DFT results

r2SCAN, for one domain at 0 K run on hexagonal KMgCO3F [#174] finished: abs(d33) = 0.0 pC/N
r2SCAN meta-GGA run on ScRh4PtP [P4/mmm] finished: width of the spectral range with hyperbolic behavior = 0.00 eV, chroma = 6, perceptual lightness L* = 76, a* = 1, b* = -6, smallest principal plasma frequency ħω_p = 4.67 eV
r2SCAN meta-GGA run on wurtsalt ZrZnN2 [#156] finished: ρ_calc = 6.24 g/cc, formation energy with respect to competing phases = -57 meV/atom, cohesive energy of the solid = 5.31 eV per atom
r2SCAN, from the optical spectrum run on BaPd3Te2 [P321] finished: Drude plasma frequency = 2.82 eV
r2SCAN meta-GGA run on rhombohedral strontium carbonate [#160] finished: net magnetic moment μ = 0.0 Bohr magnetons per atom
r2SCAN+rVV10 run on rhombohedral AcBrF2 [#166] finished: formation enthalpy = -3.9 eV per atom
r2SCAN meta-GGA run on monoclinic ZnNa2GeO4 [#7] finished: total (electronic + ionic) dielectric constant = 6
DD-r2SCANH with spin-orbit coupling run on tetragonal Ga2PdSe4 [#87] finished: difference between the lowest direct and fundamental band gaps (E_dir − Eg) in DD-r2SCANH = 0.21 eV
HSE06+D3 run on cubic potassium tantalate [#221] finished: theoretical smallest direct gap = 4.28 eV, ρ_calc = 7.17 g/cc, formation energy with respect to competing phases = -96 meV/atom [experiment: smallest direct gap = 4.35 eV (single crystal, spectroscopic ellipsometry), density = 6.97 g/cm³ (perovskite)]
r2SCAN meta-GGA run on cubic Al4Ir4Ca3 [#217] finished: formation enthalpy = -0.7 eV per atom
HSE06 hybrid DFT run on tetragonal lanthanum oxyfluoride finished: theoretical E_gap = 6.4 eV
rev-vdW-DF2 run on rhombohedral bismuth telluride [#160] finished: ρ_calc = 7.58 g/cc [experiment: Bi2Te3 (trigonal, R-3m): density = 7.86 g/cm³]
r2SCAN meta-GGA run on cubic AuPdLi2 [#225] finished: r2SCAN electron-phonon resistivity at room temperature in the lowest-resistivity direction = 4.15 micro-ohm cm, resistivity anisotropy ρ_max/ρ_min (r2SCAN) = 1, r2SCAN electron-phonon resistivity at 77 K in the Ziman approximation = 0.80 micro-ohm cm, r2SCAN relative temperature coefficient of the electron-phonon resistivity, d(ln ρ)/dT, at room temperature = 0.37 % per K, electron mean free time in the Drude model at room temperature = 20.7 fs, r2SCAN plasma frequency = 7.55 eV
r2SCAN+rVV10 run on Tl2InGaTe4 [I-42m] finished: formation enthalpy = -0.5 eV per atom
HSE06 hybrid DFT run on hexagonal Be3ZnKF9 [#188] finished: theoretical smallest direct gap = 8.81 eV
r2SCAN+rVV10 run on RuSeS [P213] finished: formation enthalpy = -0.6 eV per atom
r2SCAN meta-GGA run on monoclinic Zr5Cs10AsF27 [#8] finished: ρ_calc = 4.34 g/cc, formation energy with respect to competing phases = 30 meV/atom, cohesive energy of the solid = 4.94 eV per atom
r2SCAN meta-GGA run on monoclinic TiSrSiO5 [#15] finished: formation enthalpy = -3.3 eV per atom
r2SCAN+D4 run on trigonal ZnB28N28 [#150] finished: formation enthalpy = -1.3 eV per atom
r2SCAN+rVV10, from the optical spectrum run on Ti2NbB4Cl2 [P-3m1] finished: Drude plasma frequency = 3.42 eV
r2SCAN meta-GGA run on tetragonal rubidium perrhenate [#121] finished: ε∞ = 2.32, min ω_opt(Γ) = 69 cm^-1, highest zone-centre vibrational frequency including the LO shift = 986 cm^-1
HSE06, on the structure from r2SCAN+rVV10 run on rhombohedral AuSiP [#160] finished: high-frequency dielectric constant (HSE06) = 11.44
r2SCAN meta-GGA run on cubic Pd4LuYb3 [#229] (remark: the magnetic order is undecided) finished: net magnetic moment μ = 0.0 Bohr magnetons per atom
r2SCAN, from the optical spectrum run on tetragonal Au2Mg [#139] finished: Drude plasma frequency = 8.11 eV
r2SCAN+rVV10 run on CsAgO [I4/mmm] finished: formation enthalpy = -0.9 eV per atom
DFT (PBE) run on InAl2AsTe3 [Pmm2] finished: theoretical smallest direct gap = 0.44 eV
G0W0 with spin-orbit coupling run on cubic rubidium hexafluorosilicate [#225] finished: theoretical E_gap = 12.7 eV
r2SCAN meta-GGA run on trigonal Mn2CaN2 [#164] finished: mean atomic volume = 13 Å3/atom
r2SCAN+rVV10, from the optical spectrum run on orthorhombic molybdenum borocarbide [#63] finished: Drude plasma frequency = 4.89 eV
DFT (PBE) run on orthorhombic Co2CeB6 [#71] finished: formation enthalpy = -0.5 eV per atom
r2SCAN+rVV10 run on tetragonal digallium pentatelluride [#87] finished: mean atomic volume = 31 Å3/atom
isotropic Eliashberg theory in PBEsol run on hexagonal ReTiSi [#189] finished: superconducting Tc within the isotropic approximation to Eliashberg theory = 0.0 K